Calculated properties

Task: estimate the r2SCAN-L result for hexagonal close-packed Ni (uniaxially strained by -1.5% along [0001]).
Answer: average volume per atom 10.7 Å3/atom
In the lab, unstrained Ni (Fm-3m) shows a volume of 10.94 Å³/atom (diffraction).

Task: estimate the rev-vdW-DF2 result for TiSnS$_2$Te$_2$ (space group P$\bar{3}$m1) (remark: doubtful: it relaxed to a cell whose proportions differ from the given one's by over 8%).
Answer: average volume per atom 24.4 Å3/atom

Q: What does HSE03 give for intermetallic Ba$_6$MgAg (space group I4/mmm)?
A: The lowest optical phonon frequency at Γ (imaginary shown as negative) is 32.98 cm^-1.

Task: estimate the MACE-MPA-0 (machine-learned potential) result for Mn2RuAuSb2 (space group P-4m2).
Answer: bulk elastic modulus 86 GPa

Task: estimate the GGA-PBEsol result for In$_2$SiSTe$_2$ (space group I4mm) (remark: doubtful).
Answer: density of states N(E) averaged over approximately E$_F$ ± 0.2 eV 0.478 states/eV per atom

Q: What does SG4 give for the lead mercury zinc telluride PbHg$_2$ZnTe$_4$ (space group I$\bar{4}$)?
A: The electron band mass is 0.21 m₀.

Task: estimate the GGA-PBEsol result for La2PdNiBi2 (space group P-6m2).
Answer: elastic stiffness constant C$_{33}$ 88.26 GPa, elastic stiffness constant C$_{44}$ 37.01 GPa, Poisson's ratio from the Hill-averaged bulk and shear moduli 0.352, longitudinal wave speed c$_L$ in a polycrystal 3.457 km/s, transverse acoustic velocity v$_T$ in polycrystalline form 1.652 km/s and Debye characteristic temperature from elastic data 189.4 K

Task: estimate the rVV10 result for B1 CaO ((110) in-plane biaxial strain of -3.6%).
Answer: hole effective mass (harmonic mean over directions) 0.849 m₀, total energy per atom referenced to zero strain 29.08 meV/atom and direction-averaged in-plane stress σ$_{ip}$ (positive for tension) -9.660 GPa

Task: estimate the r2SCANh result for the zinc actinium oxide ZnAc$_2$O$_4$ (space group I4/mmm) ((001) in-plane biaxial strain of +0.5%).
Answer: computed E$_g$^dir 4.261 eV

Task: estimate the HSE result for Sn$_3$Be$_2$Se$_4$Te (space group R3m) (keeping the Cd$_3$Be$_2$Se$_4$Te lattice).
Answer: computed electronic band gap 0.00 eV

Q: What does HSE12s give for Co4NiPt4Cu (space group Cm)?
A: The computed electronic band gap is 0.00 eV.

Q: What does r²SCAN give for Ti3Se5 (space group C2/c)?
A: The average first-shell bond length around the Se site is 2.572 Å.

Q: What does r²SCAN give for Pb3Se4 (space group C2/m)?
A: The density of states N(E) averaged over approximately E$_F$ ± 0.2 eV is 0.514 states/eV per atom.

Q: What does r²SCAN give for Zn$_2$SnPbAs$_2$Sb$_2$ (space group Fmm2)?
A: The density of states N(E) averaged over approximately E$_F$ ± 0.4 eV is 0.134 states/eV per atom and the relative energy vs. C2 ordering is 1.136 meV/atom.

Q: What does GGA-PBEsol give for SrTaNO2 (space group Pmc21)?
A: The electron band mass is 0.50 m₀.

Task: estimate the HSE06+D3(BJ) result for the copper silver iridium bromide CuAgIrBr$_6$ (space group R3) ((0001) in-plane biaxial strain of -1.2%).
Answer: net magnetization 0.11 Bohr magnetons per atom

Q: What does PET-OMat-S (machine-learned potential) give for ordered In$_{0.375}$Ga$_{0.625}$P$_{0.875}$Sb$_{0.125}$ (space group Pm)?
A: The G$_{Hill}$ is 33.83 GPa, the polycrystalline Young's modulus (Hill) is 85.52 GPa, the Poisson's ratio from the Hill-averaged bulk and shear moduli is 0.264, the H$_V$ (empirical estimate) is 5.108 GPa, the longitudinal wave speed c$_L$ in a polycrystal is 4.855 km/s and the transverse acoustic velocity v$_T$ in polycrystalline form is 2.749 km/s.

Task: estimate the GGA-PBEsol result for ScAgSe2 (space group P-421m).
Answer: average volume per atom 21.0 Å3/atom

Task: estimate the HSE result for Li3NbS2Se2 (space group Cmm2) (+0.8% biaxial strain in the (100) plane).
Answer: electron band mass 1.69 m₀

Q: What does PET-OMat-S (machine-learned potential) give for LiNbO3-type ZnSnO$_3$ (space group R3c) (uniaxially strained by +1.2% along [1$\bar{1}$00])?
A: The average volume per atom is 11.8 Å3/atom.

Task: estimate the OFR2 result for the calcium indium aluminum selenide CaInAlSe$_4$ (space group I$\bar{4}$) (biaxially strained by +2% in the (100) plane, cell otherwise fixed) (remark: doubtful).
Answer: hole effective mass (harmonic mean over directions) 1.265 m₀

Q: What does GGA-PBEsol give for orthorhombic KCNS (uniaxially strained by +1% along [100])?
A: The average volume per atom is 20.6 Å3/atom.
As measured, unstrained KCNS (Pbcm) has a volume of 20.93 Å³/atom (diffraction).

Task: estimate the GGA-PBEsol result for the titanium aluminum lead carbide Ti$_4$AlPbC$_2$ (space group P$\bar{6}$m2).
Answer: average volume per atom 14.4 Å3/atom

Task: estimate the rev-vdW-DF2 result for ordered In$_{0.25}$Ga$_{0.75}$S (space group R3m) (at a pressure of 2 GPa).
Answer: average volume per atom 21.8 Å3/atom